Al4SiC4 [Pnma] / TASK / calculated energy difference ΔEg between the smallest direct and fundamental band gaps in TASK 0.04 eV
Co2GeAs [P21/c], (210) surface, no spin / r²SCAN / vacuum work function 4.85 eV
Y2Co2Zn [Immm] / r²SCAN / shear modulus 31 GPa / modulus of elasticity 82 GPa
Pb2In3Cl7 [Cmc21], (100)-oriented surface / r²SCAN / ionisation energy 6.00 eV
Bi2Sn3Se6 [R-3m] / HSE / calculated Eg (direct) 0.43 eV
Pd3Te4 [C2/m] / r²SCAN / electron-phonon resistivity at 300 K 36.5 μΩ cm
chalcopyrite silver gallium telluride / HSE / calculated Eg (direct) 1.25 eV / calculated band-gap energy (incl. SOC) 1.02 eV [observed: band gap 1.15 eV, band gap 1.35 eV (chalcopyrite)]
CaHf4N6 [Cmcm] / HSE / calculated bandgap energy 1.60 eV
Sc2AsTe [R-3m] / r²SCAN+rVV10 / spectral bandwidth of optical hyperbolicity 0.34 eV / C*ab 1 / color coordinate L* 64 / CIELAB a* 0.00 / b* (yellowness/blueness) -1 / minimum plasma energy over polarizations 2.67 eV
AgZnInSe3 [Cm], (51-2)-oriented surface / r²SCAN / E_surf 0.37 J m⁻²
YRh3Si2 [Imma], (011)-oriented surface / r²SCAN / E_surf 2.12 J m⁻²
Zn2GeS4 [I-42m] / r²SCAN / ε(0) 8.3
sphalerite-type cadmium telluride, temperature: 300 / HSE / phonon thermal conductivity along c at 300 K from Boltzmann transport calculations with the HSE06 hybrid functional 6.83 W/m-K [observed: thermal conductivity 6.3 W/(m K) (cubic, 300 K)]
AlGeTe3 [P-31m], temperature: 300 / Boltzmann equation in PET-MAD, on a structure that the potential relaxed and DFT didn't / average phonon thermal conductivity at 300 K from Boltzmann transport with an ML potential 3.77 W/m-K / κph at 300 K along the most thermally conductive direction, from the BTE using a machine learning potential (MLP) 5.34 W/m-K / LTC in the most thermally resistive direction at 300 K from the phonon Boltzmann equation with MLIP force constants 0.624 W/m-K / MLIP-based Boltzmann-transport lattice thermal conductivity anisotropy (highest/lowest direction) at 300 K 8.56 / Tr(κL)/3 of the isotope-pure crystal at 300 K from the phonon Boltzmann equation with an ML interatomic potential 3.83 W/m-K / phonon ⟨Γ/ω⟩ at 300 K (MLIP, BTE) 2.98 %
Ti5Si2C3 MAX phase / r²SCAN / ρph(300 K) along the best-conducting direction (r2SCAN) 14.18 μΩ cm
Ba4Nb3O12 [P63mc] / r²SCAN (remark: the magnetic order is undecided) / maximum magnetic moment on an individual atom 0.11 Bohr magnetons / volume magnetization μ0M 0.04 T / absolute value of the spin polarization at EF 96 %
cubic neodymium(III) oxide / r²SCANh (remark: 4f levels left out) / calculated Eg (direct) 4.98 eV [observed: Nd2O3 (C-form, Ia-3): optical gap 4.0 eV (film, 298 K, UV absorption edge)]
Y4IrTe [Pnma] / r²SCAN / root-mean-square Fermi speed ⟨v_F²⟩^(1/2) 1.94 10⁵ m/s / a-axis plasma frequency 1.09 eV / plasma frequency along the b axis 2.40 eV / plasma frequency along the c axis 0.87 eV
Ga4SnSb2Te [I-4], temperature: 900, bands: hse06, carriers: electrons, doping: 19 / phonons at Γ and the response to a field (r²SCAN+rVV10) / total (electronic + ionic) dielectric constant passed to AMSET 17.6 / ħω_po 21 meV
Li6Au2Zn [P-3m1] / r²SCAN / atomic volume 15.0 Å³/atom
Ba4PdO6 [R-3c], (11-20)-oriented surface / r²SCAN / E_surf 0.70 J m⁻²
Re2Se3S [P-1] / r²SCAN+rVV10 / volumetric mass density 8.72 g/cm^3 / energy relative to the most stable decomposition products -4 meV/atom / energy of cohesion 5.05 eV per atom
AuSbSe [Pca21] / r²SCAN+D4 / formation energy -0.15 eV per atom
ZrCuSiAs-type LaZnAsO / HSE / calculated Eg (direct) 1.31 eV / calculated band-gap energy (incl. SOC) 1.19 eV [observed: optical gap 1.5 eV (direct allowed; weak absorption tail below 3 eV, assigned with bulk data and calculations, optical absorption), band gap 1.5 eV (tetragonal ZrCuSiAs-type, quoted from earlier work)]
Ba3Hf2O7 [I4/mmm] / strained cells' stresses (r²SCAN) / longitudinal modulus used as AMSET input 234 GPa
SrZnOSe [P63mc] / r²SCAN+rVV10 / shear modulus 32 GPa / modulus of elasticity 82 GPa
Cd2Si2BiAs3 [C2] / perturbation theory (r²SCAN) / high-frequency dielectric constant used as input to AMSET 14.4
V2GaC [P63/mmc] / isotropic Eliashberg theory in r²SCAN / Tc (iso. Eliashberg, r2SCAN, incl. any SOC correction) 0.0 K
Sc2HfN3 [C2/m] / r²SCAN / atomic volume 11.4 Å³/atom
Ti4Re3Ni [P4/mmm] / r²SCAN / signed spin polarisation of the current (majority +, minority −) 0.00 % / minimum directional plasma frequency 4.29 eV / ħω_p (largest principal component) 4.75 eV / ρλ figure of merit 11.3 10⁻¹⁶ Ω m² / (ρλ)_min (best transport axis) 9.9 10⁻¹⁶ Ω m² / resistivity–mean free path product along the least favorable axis 15.7 10⁻¹⁶ Ω m²
AgCuCdSnSe4 [I-4], (101)-oriented surface / r²SCAN+rVV10 / E_surf 0.46 J m⁻²
CaCu5 [P6/mmm] / phonons alone in PBEsol, at 300 K / electron mean free path at 300 K 18.7 nm